DFT results

crystal, space group, case, functional, remark, result, experimental value
Sn2Si4C3Ge3, Pm, "neutral missing germanium atom (site 2 of 3), 24-atom cell", HSE, -, density of states within about 0.4 eV of the Fermi level 0.147 states/eV per atom, -
Cu3TaNbO8, P1, -, r²SCAN, not the ground state, volume 11.5 Å³ per atom, -
KAlS2, C2, "lead-for-aluminum substitution (site 2 of 2), 1 in 8", mBJ, -, calculated widest gap near the Fermi level 3.055 eV; calculated gap between filled and empty levels 1.191 eV, -
Mn2Ga3(110) surface, P4/m, 8.5 Å film, HSE, -, calculated band gap 0.00 eV, -
c-hafnium(IV) nitride, -, "tellurium-for-hafnium substitution, 1 in 24", DFT-LDA, doubtful: it includes the strain energy of another functional's geometry, substitution energy 8.27 eV, -
Mg3Cu8Zn, Cm, "Pt substituting for Cu (site 3 of 4), 1 in 24", PET-OMat-S (machine-learned potential), -, substitution energy -1.06 eV, -
VRh3(0001) surface, P6_3/mmc, 10.7 Å film, HSE12, -, calculated band gap 0.00 eV, -
calcium diselenite(001) surface, C2/c, 5.4 Å film, HISS, -, calculated smallest direct gap 5.924 eV, -
W2BC2, Imm2, -, GGA-PBEsol, doubtful: the cell and its end members may not have kept one structure, energy of mixing from W2B3 and W2C3 in the Imm2 structure 23.03 meV/atom, -
Rb2CaZn2Se2S2, Cm, -, DFT-LDA, -, mean electron effective mass 0.22 electron masses, -
CuPtF6, R-3, -, r²SCAN, -, formation energy -1.63 eV per atom, -
SrLaCo, Cmcm, "(001) surface, 3.9 Å film", r²SCAN+SOC, -, work function 2.33 eV, -
YCuSi(11-20) surface, P6_3/mmc, 4.1 Å film, r²SCAN, -, mean distance to the nearest neighbour 2.502 Å; distance between the film's outermost nuclei 2.067 Å; shortest distance between two atoms 2.351 Å, -
Mg4Zn11FeSe8Te8, P3m1, -, PBEsol+U, -, largest spin moment on one atom 3.559 μB, -
Sb4O5Br2, P2_1/c, "neutral missing bromine atom, 44-atom cell", HSE, doubtful, calculated widest gap near the Fermi level 1.604 eV, "undoped Sb4O5Br2 (P21/c): band gap 3.4 eV (powder, UV-vis absorption edge)"
pyrite-type SiN2(001) surface, -, 8.9 Å film, HSE, -, ionization potential 6.66 eV, -